At the r2SCAN+U, by a search for non-collinear orders level, rhombohedral V₃MoO₆ [R3] shows a total magnetic moment allowing for noncollinear order of 0.00 μB per formula unit.
According to r²SCAN, hexagonal Mn₂Co₃Si [P6₃/mmc] has a shear modulus of 85 GPa and an elastic modulus of 217 GPa.
According to r²SCAN, SrSi6N8 [Imm2] has an atomic volume of 12 Å3/atom. In the lab, it shows a volume of 11.64 Å³/atom (diffraction).
At the r2SCAN+rVV10 level, monoclinic BaAs₂P [C2] shows an atomic volume of 27 Å3/atom.
According to r²SCAN, a (0001)-oriented trigonal MnPt₂Se₆ surface [P3̄1m] has a surface energy σ of 0.0 J/m^2.
At the r²SCAN level, Fe2CoAl4 [I4/mmm] shows a spin-spiral energy gain over the lowest collinear state of 0.0 meV per magnetic atom, a proportion of the spin-twist energy penalty cancelled by competing interactions of 45 %, a departure from collinearity between the closest mutually rotated neighbouring moments in the spiral of 0.00 degrees and a spin-spiral twist rate q of 0 ° per nm.
At the r2SCAN+U level, monoclinic CuTi₂O₅ [C2/c] shows a bulk modulus B0 of 174 GPa.
According to an optimally tuned hybrid with spin-orbit coupling, Ca2Sn3O8 [C2/m] has a computed E_gap of 5.3 eV.
At the r²SCAN level, Zr₂InC MAX phase [P6₃/mmc] shows a formation energy per atom of -0.8 eV per atom.
At the r²SCAN level, orthorhombic Dy₃Co₆Sn₅ [Immm] (remark: 4f moments left out) shows a maximum atomic magnetic moment μ_max of 1.89 μ_B, a spontaneous magnetization of 0.00 T, a magnitude of the spin polarization at the Fermi level of 0.00 % and a min(E_non-FM) − EFM of -39 meV per magnetic atom.
At the r2SCAN with the coupling to phonons level, tetragonal Ti₃Si₂ [P4/mbm] shows a r2SCAN Sommerfeld coefficient of 11.20 mJ/(mol K²).
According to r²SCAN, tetragonal PrCuAl₃ [I4mm] has an atomic volume of 19 Å3/atom.